Simulation summary

triclinic BaCu2GeS3Se (space group P1, triclinic) by HSE06 hybrid DFT → theoretical smallest direct gap 1.893 eV
monoclinic CoBr3 (cobalt(III) bromide) (space group C2/m, monoclinic), at the lattice parameters of RhBr3 by PBE0 → theoretical smallest direct gap 3.320 eV
cubic LiZnP (lithium zinc phosphide) (space group F-43m, cubic) by HSE06 hybrid DFT → theoretical smallest direct gap 2.509 eV
orthorhombic MgZnSiO4 (space group Imma, orthorhombic) by HSE06 hybrid DFT → theoretical smallest direct gap 4.946 eV
rhombohedral Ag2HfI6 (space group R-3, rhombohedral) by GW (G0W0 from PBEsol) → theoretical smallest direct gap 2.642 eV
Be2Zn3Se3Te2 (space group R3m) by DD-PBE0+SOC → theoretical smallest direct gap 1.445 eV
matlockite-type BaFBr (space group P4/nmm, tetragonal) by revM06 → theoretical smallest direct gap 7.662 eV; vs measured: optical gap 7.6 eV (excitation spectrum threshold)
orthorhombic PbSiO4 (space group P2221, orthorhombic) by HSE06 hybrid DFT → theoretical smallest direct gap 3.039 eV
trigonal In2Ga2STe3 (space group P3m1, trigonal) by r2SCAN+D3(BJ) → theoretical smallest direct gap 0.661 eV
rhombohedral MgCdSeTe (space group R3m, rhombohedral), external pressure of 2 GPa by MS0 → theoretical smallest direct gap 1.602 eV
monoclinic Zn6Te5S (space group Cm, monoclinic), ε_biax = +1% in the (001) plane by M05-2X → theoretical smallest direct gap 4.181 eV
orthorhombic Al3AsSb2 (space group Imm2, orthorhombic) by r2SCAN meta-GGA → theoretical smallest direct gap 1.454 eV
tetragonal SiSe2 (silicon diselenide) (space group I-42d, tetragonal) by SCAN → theoretical smallest direct gap 2.836 eV
cubic TiMnRhSn (space group F-43m, cubic) by HSE06 hybrid DFT → theoretical smallest direct gap 1.369 eV
tetragonal CuPO4 (space group I-4, tetragonal), at the lattice parameters of CuAsO4 by WC → theoretical smallest direct gap 0.739 eV
orthorhombic RbMgAuSe2 (space group Cmme, orthorhombic) by HSE06 hybrid DFT → theoretical smallest direct gap 3.028 eV
Ba2AgAs (space group R3m) by SOGGA11-X → theoretical smallest direct gap 2.707 eV
triclinic Ag2InGaSeTe3 (space group P1, triclinic), external pressure of 6 GPa by HSE06 hybrid DFT → theoretical smallest direct gap 1.415 eV
Ga3InAs2Sb2 (space group Pmm2) by HSE06 hybrid DFT → theoretical smallest direct gap 0.371 eV
NaGaSe2 (space group I-42d) by WC → theoretical smallest direct gap 1.770 eV
tetragonal ordered Mg0.5Zn0.5O (space group P4/mmm, tetragonal), uniaxial [110] strain of -0.5% by SCAN+rVV10 → theoretical smallest direct gap 3.689 eV; vs measured: Mg0.5Zn0.5O (alloy, P63mc): band gap 4.5 eV (film)
chalcopyrite copper aluminum ditelluride by TASK → theoretical smallest direct gap 2.265 eV; vs measured: band gap 2.06 eV
rhombohedral RbIrS2 (space group R-3m, rhombohedral), at the lattice parameters of CsIrS2 by CAM-B3LYP → theoretical smallest direct gap 5.363 eV
TiSi3C4 (space group Amm2), +1.5% uniaxial strain along [010] by DFT (PBEsol) → theoretical smallest direct gap 1.550 eV
rhombohedral FrRb2Ag3P2 (space group R-3m, rhombohedral) by B1WC → theoretical smallest direct gap 2.112 eV
rhombohedral ordered Mg0.8Zn0.2Se (space group R3m, rhombohedral), uniaxial [1-100] strain of +1.5% by HSE06 hybrid DFT → theoretical smallest direct gap 2.910 eV, E_strained − E_unstrained 0.971 meV/atom, stress along the uniaxial loading direction (positive for tension) 0.815 GPa
Ca2NF (space group R-3m) by DD-r2SCANH → theoretical smallest direct gap 4.010 eV
rhombohedral Hf2PtNiGe2 (space group R3m, rhombohedral) by GW (G0W0 from r2SCAN) → theoretical smallest direct gap 1.685 eV
orthorhombic ordered Ba0.75Ca0.25Te (space group Cmmm, orthorhombic), ε_biax = +1% in the (001) plane by mBEEF → theoretical smallest direct gap 2.287 eV
tetragonal BaCu2O2 (space group I41/amd, tetragonal) by HSE06 hybrid DFT → theoretical smallest direct gap 2.578 eV
SiP (space group P-3m1) by HSE12s → theoretical smallest direct gap 2.597 eV; vs measured: SiP (Cmc21): band gap 1.71 eV
lonsdaleite silicon, [0001] axis strained by +1%, remaining dimensions unchanged by HSE12 → theoretical smallest direct gap 2.111 eV, E_strained − E_unstrained 1.401 meV/atom, stress along the uniaxial loading direction (positive for tension) 2.289 GPa; vs measured: unstrained Si (Fd-3m): smallest direct gap 3.4 eV (300 K)